Simulation summary

WSeTe, 2D sheet
functional: DFT (PBE)
theoretical Eg (direct): 1.344 eV

AlB3N4 [P-43m], +3% uniaxial strain along [111]
functional: GW (G₀W₀@PBEsol)
theoretical Eg (direct): 4.983 eV

lanthanum aluminate [Imma, no. 74]
functional: TPSS
theoretical Eg (direct): 3.895 eV
experiment: LaAlO3 (R-3c): band gap 5.6 eV (single crystal, optical measurement)

BaCa2S3 [P-3m1, no. 164]
functional: GW (G₀W₀@PBE)
theoretical Eg (direct): 3.997 eV

ZnIn6GeN8 [P3m1, no. 156]
functional: HSE06 hybrid DFT
theoretical Eg (direct): 0.582 eV

h-scandium nitride [P63/mmc, no. 194]
functional: HSE03
theoretical Eg (direct): 2.059 eV
experiment: ScN (rock-salt, Fm-3m): smallest direct gap 2.1 eV

Li2VNbO6 [R-3], on the lattice of Li2TaNbO6
functional: HSE06 hybrid DFT
theoretical Eg (direct): 2.368 eV

InAlPAs [Pm], +3% uniaxial strain along [010], other dimensions held
functional: HSE06@PBE
theoretical Eg (direct): 1.526 eV